Simulation summary

DFT-PBE predicts that Al3Pd2La in P6/mmm, #191 has an atomic volume of 18.9 A^3/atom. In experiments on Al3Pd2La (P6/mmm), the volume is 18.51 Å³/atom (diffraction).
DFT-PBE gives ordered Sn0.5Si0.5O2 in I41md, #109 (remark: doubtful) a softest optical mode frequency at q = 0 (negative if unstable) of -146.0 1/cm.
PET-OMat-S (machine-learned potential) gives Chevrel-phase LiMo6Se8 in R-3 (+2% uniaxial strain along [1-100]) an atomic volume of 21.1 A^3/atom.
DFT-PBEsol gives ordered Ge0.25Si0.75C in P3m1, #156 (-0.5% biaxial strain in the (0001) plane) (remark: without LO-TO splitting) a maximum zone-center phonon frequency (no LO-TO splitting) of 903 1/cm.
SCAN predicts that spinel cobalt(II,III) oxide has a largest on-site spin moment of 2.610 μB. In experiments on it, the ordered moment is 3.02 μB (normal spinel, for Co).
DFT-PBEsol predicts that Ti2VHfO8 in Pmm2, #25 has a ΔH_f of -2.89 eV atom⁻¹.
DFT-PBE gives NiCo5Fe6 in Cmmm, #65 (-1% biaxial strain in the (100) plane) a DOS near E_F (about ±0.4 eV) of 0.860 states/eV per atom, a spin polarization near the Fermi level of -65.18 %, a largest on-site spin moment of 2.768 μB, a total energy per atom referenced to zero strain of 1.470 meV per atom and an average in-plane stress (tensile positive) of -1.768 GPa.
PBE+D3(BJ) predicts that vanadyl arsenate (VAsO5) in P-1, #2 has an a of 5.909 Å, a lattice parameter b of 6.342 Å, a c of 6.579 Å, a density ρ of 3.250 g/cm3, a mean nearest-neighbour distance of 1.677 Å and a shortest V–neighbor distance in the first coordination shell of 1.563 Å.
PET-OMat-S (machine-learned potential) predicts that a sheet of H2ZnO2 (+0.5% biaxial strain in its plane) has a total energy per atom referenced to zero strain of 0.229 meV per atom and a mean in-plane stress (σ_xx + σ_yy)/2 (negative in compression) of 0.407 N/m.
PET-MAD-S 1.6 (machine-learned potential) gives BiLa2F2Cl in P4mm, #99 (remark: doubtful: the cell is unstable against strain in DFT) an elastic modulus C44 of 7.46 GPa.
SevenNet-l3i5 (machine-learned potential) predicts that CoPd in P3m1, #156 has a ΔH_f of 0.05 eV atom⁻¹.
revPBE gives SnMnAg2S4 in I-42m, #121 (+2% biaxial strain in the (001) plane, other dimensions held) a largest on-site spin moment of 4.127 μB.
PET-OMat-S (machine-learned potential) predicts that LiBaB3S6 in Cc (+3% biaxial strain in the (001) plane) has an atomic volume of 24.0 A^3/atom. When unstrained LiBaB3S6 (Cc) is measured, the volume is 22.00 Å³/atom (diffraction).
hybrid DFT (HSE06) predicts that SnMgCSe in R3m, #160 has a computed band gap E_g of 0.20 eV.
SCAN gives sudburyite (palladium antimonide) an atomic volume of 20.3 A^3/atom. In experiments on PdSb (P63/mmc), the volume is 20.10 Å³/atom (diffraction).
DFT-PBEsol predicts that NbTaScYO8 in P2, #3 (-3.6% uniaxial strain along [001]) has a CBM effective mass of 2.21 m_e.
SevenNet-0 (machine-learned potential) predicts that Au3Li2F6 in C2/m, #12 has an atomic volume of 16.2 A^3/atom.
PBEsol+D3(BJ) predicts that ZnSnCdO3 in P4mm, #99 (remark: doubtful: the gap is so narrow that the bands may be inverted) has a CBM effective mass of 0.33 m_e.
DFT-PBEsol predicts that PtCoFe6 in P4/mmm, #123 (+2% biaxial strain in the (001) plane) has an atomic volume of 11.9 A^3/atom.
GLLB-SC predicts that vacancy-ordered double perovskite cesium hexachloroplumbate(IV) has a computed band gap E_g of 3.10 eV.
DFT-PBE predicts that TaNaS3 in R3c, #161 has a density ρ of 4.603 g/cm3, a mean nearest-neighbour distance of 2.414 Å, an a of 6.686 Å, a c of 16.78 Å and an average of the 6 shortest interatomic distances from the Na site of 2.913 Å.
Stillinger-Weber (force field) gives ordered Cd0.4Zn0.6S0.6Se0.4 in R3m, #160 an atomic volume of 22.9 A^3/atom.
DFT (LDA) gives InGa3S4 in P3m1 a hole effective mass (harmonic mean over directions) of 0.326 m_e, a Hill-averaged shear modulus G_H of 22.02 GPa, a VRH Young's modulus of 55.26 GPa, an elastic modulus C11 of 111.9 GPa and an elastic modulus C12 of 31.63 GPa.
PBE+D3(BJ) predicts that Sn2VS6 in P-3m1, #164 (-3% uniaxial strain along [11-20]) has an average Poisson strain of 0.859 %.
DFT (r2SCAN) predicts that ordered SrHf0.5Ti0.5O3 in Amm2, #38 (remark: doubtful: it includes the strain energy of another functional's geometry) has a ΔH_f of -3.58 eV atom⁻¹.
DFT-PBE predicts that Al4CoRhCu2 in P4/mmm, #123 has a ΔH_f of -0.50 eV atom⁻¹.
optB88-vdW predicts that romarchite (tin monoxide) has an atomic volume of 19.6 A^3/atom. When SnO (P4/nmm) is measured, the volume is 17.48 Å³/atom (diffraction).
DFT-PBEsol gives hcp cadmium (at 2 GPa) a ΔV/V_0 of -3.115 %.
DFT-PBE predicts that ordered Mg0.25Zn0.75O in P3m1, #156 has an a of 3.293 Å, a c of 10.52 Å, a density ρ of 4.782 g/cm3, a mean nearest-neighbour distance of 1.999 Å, a shortest O–neighbor distance in the first coordination shell of 1.985 Å and a maximum distance from O to its first-shell neighbors of 2.017 Å.
DFT-PBEsol gives Ba3MgNb2O9 in P-3m1 an atomic volume of 13.5 A^3/atom. Measurements on it find a volume of 13.64 Å³/atom (diffraction).
DFT-PBEsol predicts that Sn4C3Ge in P63mc, #186 (remark: doubtful: it includes the strain energy of another functional's geometry) has a ΔH_f of 0.75 eV atom⁻¹.
DFT-PBEsol predicts that InSc3O6 in Cm has an avg. 1NN shell distance (Sc site) of 2.089 Å.